Computed values

When Ga3SiCN3 (Pm, monoclinic) is calculated with DFT-HSE06, the theoretical smallest direct band-gap energy E_g,dir is 3.85 eV and the theoretical SOC-corrected band gap is 3.84 eV.

When PbTiO3 (Amm2) is calculated with DFT-HSE06, the theoretical smallest direct band-gap energy E_g,dir is 3.55 eV.

We ran HSE06+D3 on Bi2CaS4 (R-3m, rhombohedral) and found that its theoretical smallest direct band-gap energy E_g,dir is 1.71 eV, its theoretical SOC-corrected band gap is 0.95 eV, its density is 5.77 g/cm^3 and its formation energy with respect to competing phases is 51 meV per atom.

Experimentally, InN (P63mc) has a band gap of 0.7 eV (approximate) and a density of 6.88 g/cm³. When rocksalt indium(III) nitride is calculated with r2SCANh, the theoretical smallest direct band-gap energy E_g,dir is 1.97 eV, the density is 8.58 g/cm^3 and the formation energy with respect to competing phases is 173 meV per atom.

Experiment gives SrGeO3 (Pm-3m) a smallest direct gap of 3.5 eV (cubic perovskite) and a band gap of 2.7 eV (cubic perovskite). Experiment gives SrGeO3 (triclinic, P-1) a density of 4.47 g/cm³ (direct density measurement). When cubic perovskite strontium germanate is calculated with r2SCANh, the theoretical smallest direct band-gap energy E_g,dir is 2.72 eV, the theoretical SOC-corrected band gap is 1.98 eV, the density is 6.35 g/cm^3 and the formation energy with respect to competing phases is 81 meV per atom.

We ran r2SCAN+U on Ti2ScO5 (Cc, monoclinic) and found that its theoretical smallest direct band-gap energy E_g,dir is 0.76 eV.

When Bi3AsS3 (P21/m, monoclinic) is calculated with DFT-HSE06, the theoretical smallest direct band-gap energy E_g,dir is 0.70 eV.

When MgAg6S4 (P42/nmc, tetragonal) is calculated with DFT-HSE06, the theoretical smallest direct band-gap energy E_g,dir is 1.45 eV.

We ran DFT-HSE06 on PbNiIO6 (P312) and found that its theoretical smallest direct band-gap energy E_g,dir is 1.95 eV, its density is 6.62 g/cm^3 and its formation energy with respect to competing phases is 1 meV per atom.

When Bi4Te5S (Cm, monoclinic) is calculated with DFT-HSE06, the theoretical smallest direct band-gap energy E_g,dir is 0.86 eV.

Measurements on LiInTe2 (I-42d) find a band gap of 1.46 eV (chalcopyrite). We ran DFT-HSE06 on chalcopyrite LiInTe2 (I-42d) and found that its theoretical smallest direct band-gap energy E_g,dir is 2.30 eV and its theoretical SOC-corrected band gap is 2.01 eV.

When Be2Tm2GeO7 (P-421m, tetragonal) is calculated with DFT-HSE06 (remark: 4f levels left out), the theoretical smallest direct band-gap energy E_g,dir is 6.27 eV and the theoretical SOC-corrected band gap is 6.25 eV.